First-principles data

| crystal | symmetry | case | measured | functional | result |
|---|---|---|---|---|---|
| intermetallic Ag₃Sn | I4/mmm | - | Ag3Sn (Pmmn): Young's modulus = 75 GPa (nanoindentation) | r²SCAN | shear modulus of elasticity 22.3 GPa; modulus of elasticity 61.6 GPa |
| hafnium zirconium zinc nitride (HfZrZnN) | Cmcm | - | - | r²SCAN | magnetic moment 0.0 μB per atom |
| lanthanum silver antimonide (LaAgSb₂) | I4/mmm | - | - | r2SCAN+rVV10 | ΔH_f -0.9 eV per atom |
| PbSi₃O₈ | Immm | - | - | HSE | calculated direct gap E_g^dir 3.92 eV; calculated E_g (with SOC) 3.95 eV |
| In₃AsS₃ | Amm2 | - | - | r²SCAN | energy separation between the highest and second-highest valence bands at the VBM k-point 0.22 eV; minimum energy separation to the next conduction band for states near the CBM 0.75 eV; smallest separation ΔE_min to the next band for near-edge hole states 0.22 eV; max(⟨m_e*⟩, ⟨m_h*⟩) 1.63 m0 |
| intermetallic LiBa₂Au | P6₃/mmc | - | - | r²SCAN | ΔH_f -0.4 eV per atom |
| intermetallic LiNiSn | P6₃/mmc | - | - | phonons alone in r2SCAN, at 300 K | electron mean free path λ at 300 K (r2SCAN) 10.8 nm |
| potassium rhodium arsenide (KRh₂As₂) | I4/mmm | - | - | r²SCAN | hyperbolic bandwidth 0.05 eV; C*_ab 6; CIE 1976 lightness (L*) 70; CIELAB a* -5; CIELAB b* -4; smallest principal value of ħω_p 1.46 eV |
| intermetallic NaAu | P6₃/mmc | - | - | GGA-PBEsol | density 8.69 g/cm3; N(E_F) 0.28 per eV per atom |
| rhodium aluminum phosphide (Rh₂Al₃P) | P4̄m2 | - | - | GGA-PBEsol | V/N 16 Å³ per atom |
| La2TeI2 | R-3m | - | - | GGA-PBEsol | ξ_0 (clean limit) 3193 nm; twice the first moment of the Eliashberg function α²F(ω) 39 meV²; clean-limit London penetration depth 85 nm; electron-phonon-coupling-weighted log-average phonon energy 7.3 meV |
| Li3Pt2Sb2 | R-3m | no spin | - | r²SCAN | ΔH_f -0.7 eV per atom |
| silver zinc indium selenide (AgZn₂InSe₄) | I4̄2m | - | - | DD-RSH-CAM with spin-orbit coupling | calculated minimum direct energy gap less the fundamental gap with the dielectric-dependent range-separated hybrid DD-RSH-CAM 0.00 eV |
| intermetallic ZrPb | P4/mmm | - | - | r²SCAN | density 10.46 g/cm3; ΔE vs. competing phases 150 meV/atom; cohesive energy per atom 4.45 eV per atom; N(E_F) 0.37 per eV per atom |
| BN | R3m | - | BN (phase not stated): density = 2.27 g/cm³ (theoretical density) | optB86b-vdW | density 2.31 g/cm3 |
| BaHgSiTe₄ | I4̄ | - | - | r2SCAN+rVV10 | calculated direct gap E_g^dir 0.58 eV |
| calcium rhodium aluminum silicide (CaRhAlSi₂) | P4/nmm | - | - | r²SCAN | V/N 18 Å³ per atom |
| Ti4As3 | I-43d | - | - | r²SCAN | density 6.15 g/cm3; ΔE vs. competing phases 38 meV/atom; cohesive energy per atom 4.90 eV per atom; N(E_F) 0.84 per eV per atom |
| RhAuZn2 | P4/mmm | - | - | GGA-PBEsol | resistivity ρ at 300 K 9 uOhm cm |
| intermetallic KMg₂In₄ | P4/mmm | - | - | phonons alone in PBEsol, at 300 K | electron mean free path λ (300 K) 9.5 nm |
| barium copper indium selenide (BaCuInSe₃) | Cmcm | - | - | r²SCAN | ΔH_f -1.1 eV per atom |
| sodium strontium arsenide (NaSrAs) | Pnma | - | - | a calculation of effective masses (r2SCAN on HSE06+D3's structure, without spin-orbit coupling) | avg. m_h* 0.79 m0; m*_DOS,e 0.72 m0; lightest principal electron mass 0.21 m0; largest principal value of the conduction-band effective mass tensor 1.21 m0; energy of the next band above the CBM at the same k-point, relative to the CBM 0.10 eV; valence-band DOS effective mass 1.18 m0 |
| WTeO₅ | P2₁ | - | - | r²SCAN | magnetic moment 0.0 μB per atom |
| beryllium oxide (BeO) | Pbca | temperature: 300, bands: hse06, carriers: holes, doping: 19 | BeO (wurtzite, P63mc): band gap = 10.5 eV (approximate value) | derived from HSE06 and from r2SCAN's bands fitted to HSE06's (with spin-orbit coupling) | calculated E_g (with SOC) 9.19 eV |
| sodium thallium fluoride (Na₃TlF₆) | R3 | gap: own, wavelength: 589, thickness: 500 | - | r²SCAN | calculated absorption onset offset E_onset − E_g 0.42 eV; calculated Kane energy at the minimum direct band gap 0.04 eV; polarization anisotropy of the absorption onset 0.07 eV; abs. coeff. (589 nm) 0.00 per μm; maximum theoretical power conversion efficiency (PCE) of a solar absorber layer 500 nm thick 0.0 %; n at 589 nm 1.51 |
| Ca₄SbCl₅ | C2/m | - | - | r2SCAN+rVV10 | magnetic moment 0.0 μB per atom |
| lutetium aluminum silicide (LuAl₂Si₂) | P3̄m1 | - | - | GGA-PBEsol | resistivity ρ at 300 K 12 uOhm cm |
| intermetallic TmAu₂ | I4/mmm | - | volume = 19.69 Å³/atom (diffraction) | r²SCAN | V/N 20 Å³ per atom |
| cadmium iodide (CdI₂) | P4₂/nmc | - | - | r²SCAN | maximum eigenvalue of the hole effective-mass tensor 2.52 m0; energy separation between the highest and second-highest valence bands at the VBM k-point 0.00 eV; minimum energy separation to the next conduction band for states near the CBM 1.03 eV; smallest separation ΔE_min to the next band for near-edge hole states 0.00 eV; average in-plane electron effective mass (r2SCAN) 0.27 m0 |
| hexagonal YPdAl | P-62m | - | - | r²SCAN | V/N 20 Å³ per atom |
| intermetallic RhCuZn₂ | I4/mmm | - | - | r²SCAN | magnetic moment 0.0 μB per atom |
| AgAsSe | R3̄m | - | - | r2SCAN+rVV10 | ΔH_f 0.0 eV per atom |